AM05 gives FeTaO4 (P21/c) a calculated smallest direct gap of 0.519 eV.

LDA predicts that a free-standing 2D crystal of Pb₂SSe (uniaxial strain of +2% in the sheet plane, transverse to the shortest primitive vector) (remark: doubtful: it includes the strain energy of another functional's geometry) has an E(ε) − E(0) of 8.530 meV per atom.

PBE+U predicts that EuTl₄Te₃ (I4/mcm) has a largest local magnetic moment (spin contribution) of 6.750 μ_B.

PBE predicts that CsCl-type NiAl has a cell volume per atom of 12 Å3/atom. Experimentally, it has a volume of 11.96 Å³/atom (diffraction).

optB88-vdW gives rutile HfO₂ (P4₂/mnm) a calculated smallest direct gap of 4.012 eV. Experiment gives HfO2 (phase not stated) a smallest direct gap of 5.9 eV.

PBE gives Y₂ScInN₄ (R3m) (biaxially strained by -4.5% in the (0001) plane) an a-axis length of 3.235 angstrom, a unit cell dimension c of 33.38 angstrom, a density of 6.484 g/cc, an average distance from each atom to its closest neighbor of 2.308 angstrom, a smallest first-neighbour distance of indium of 2.314 angstrom and a largest In–ligand distance in the first coordination shell of 2.338 angstrom.

PBEsol gives Th₃Si₂ (P4/mbm) (biaxially strained by +1% in the (100) plane) a near-Fermi-level density of states (DOS, window half-width ≈ 0.2 eV) of 0.837 states/eV per atom, an E(ε) − E(0) of 2.936 meV per atom and a half-trace of the in-plane stress tensor (compression negative) of 1.776 GPa.

PBE+D3(BJ) predicts that Ga₈Se₅S₃ (P3m1) (biaxially strained by -3% in the (0001) plane) has an a-axis length of 3.595 angstrom, a unit cell dimension c of 31.92 angstrom, a density of 4.875 g/cc, an average distance from each atom to its closest neighbor of 2.395 angstrom, a smallest first-neighbour distance of gallium of 2.342 angstrom and a largest Ga–ligand distance in the first coordination shell of 2.447 angstrom.

revPBE gives PtPd (Pm3̄m) (keeping the CoPd lattice) a near-Fermi-level density of states (DOS, window half-width ≈ 0.2 eV) of 0.999 states/eV per atom and an average vF of 5.660 10⁵ m/s.

HSE03 predicts that Ge₇Si (Cmm2) has a calculated band gap of 0.4 eV.

PBEsol gives Ag2TaNbO6 (R3) (+3% biaxial strain in the (0001) plane, other dimensions held) an average distance from each atom to its closest neighbor of 2.030 angstrom, a smallest first-neighbour distance of silver of 2.489 angstrom and a largest Ag–ligand distance in the first coordination shell of 2.507 angstrom.

LDA gives RbLaAl2Ge2 (Pmm2) (remark: doubtful: it includes the strain energy of another functional's geometry) a formation energy per atom of -0.3 eV per atom.